{"compound": "rock-salt SrTe", "space_group": "#225", "system": "+1.6% biaxial strain in (001), no Poisson relaxation", "method": "WC", "remark": "doubtful", "electron effective mass m* [mₑ]": 0.35}
{"compound": "gamma-AlTi", "space_group": "#123", "system": "pressure: 6 GPa", "method": "PBEsol", "cell parameter a [angstrom]": 2.753, "unit-cell edge length c [angstrom]": 3.977, "density [g cm⁻³]": 4.125, "⟨dNN⟩ [angstrom]": 2.753, "shortest Al nearest-neighbour distance [angstrom]": 2.753, "largest Al–ligand distance in the first coordination shell [angstrom]": 2.783, "experiment": "AlTi (tetragonal P4/mmm): a = 2.831, c = 4.067 Å (phase in multiphase Ta-doped Ti-Al alloy, XRD Rietveld refinement); AlTi (γ, P4/mmm) at ambient pressure: density = 3.7 g/cm³"}
{"compound": "hexagonal Na3P", "space_group": "P63/mmc", "system": "-2% biaxial strain in the (0001) plane", "method": "HSE06@PBE", "calculated band-gap energy [eV]": 1.22}
{"compound": "Mo3W", "space_group": "#123", "system": "using the NbMo3 cell parameters", "method": "PBE", "calculated band-gap energy [eV]": 0.00}
{"compound": "B2 RuSi", "system": "uniaxial strain ε = -0.75% along [110]", "method": "PET-OMAD-S (machine-learned potential)", "strain energy [meV/atom]": 0.588, "uniaxial normal stress (compression negative) [GPa]": -2.052}
{"compound": "alpha-AlF3", "space_group": "R-3c", "system": "+1.5% biaxial strain in the (0001) plane", "method": "PET-OMat-S (machine-learned potential)", "volume [Å3/atom]": 11.9, "experiment": "unstrained AlF3 (R-3c): volume = 10.90 Å³/atom (diffraction)"}
{"compound": "B3 BeS", "system": "uniaxial strain ε = +1% along [110]", "method": "LDA", "strain energy [meV/atom]": 0.749, "uniaxial normal stress (compression negative) [GPa]": 1.726}
{"compound": "STe2Zn3", "space_group": "#119", "method": "Stillinger-Weber (force field)", "incompressibility [GPa]": 76}